1. orthorhombic Ga5AlP6 (space group #21): r²SCAN (remark: without LO-TO splitting) maximum zone-center phonon frequency (no LO-TO splitting) 448 cm^-1
2. hexagonal Ti6Se5O (space group #189): r²SCAN density ρ 6.066 g cm⁻³, ⟨dNN⟩ 2.465 Å, unit-cell parameter a 5.784 Å, unit-cell parameter c 6.596 Å, mean O–neighbor distance (6 nearest neighbors) 2.390 Å, mean Se–neighbor distance (6 nearest neighbors) 2.570 Å
3. rhombohedral ordered Ba0.8Ca0.2Se (space group #166), [0001], [1-100] shear strain component = +1.12%: PBEsol lowest optical-branch frequency at the BZ center (negative for an imaginary mode) 40.97 cm^-1, direction-averaged optical dielectric constant 5.635, n_avg (long-wavelength limit, mean over directions) 2.374
4. rhombohedral Sr3W2O9 (space group #166): MACE-MPA-0+D3(BJ) (machine-learned potential) volume 13.2 Å3/atom
5. trigonal ordered Zn0.5Hg0.5Se (space group #156): HSE06 heat of formation -0.56 eV/atom
6. FeCu3C6N6 (space group P-31m): SCAN (remark: doubtful: it includes the strain energy of another functional's geometry) heat of formation 0.27 eV/atom
7. rhombohedral VGaF6 (space group #148), +1.5% (0001) biaxial strain: HSE06 lowest optical-branch frequency at the BZ center (negative for an imaginary mode) 84.90 cm^-1
8. tetragonal ZnZr3N4 (space group #139): HSE06 average DOS within approximately ±0.2 eV of the Fermi level 0.205 states/eV per atom
9. orthorhombic AgAlTe2 (space group #31): MS1 volume 30.6 Å3/atom [measured: AgAlTe2 (I-42d): volume = 29.31 Å³/atom (diffraction)]
10. monoclinic CsRbH4N2 (space group #6): rMS-RPBEl theoretical smallest direct gap 2.837 eV
11. tetragonal Cu2ZnSnS4 (space group #121), -1.5% [100] uniaxial strain: r²SCAN energy difference ΔE with respect to the unstrained lattice 0.705 meV per atom, axial stress under uniaxial loading (tensile positive) -0.754 GPa
12. rhombohedral FrPtF6 (space group #166), -1% (0001) biaxial strain: HSE06 (remark: doubtful: the cell isn't fully relaxed) lowest optical-branch frequency at the BZ center (negative for an imaginary mode) 39.46 cm^-1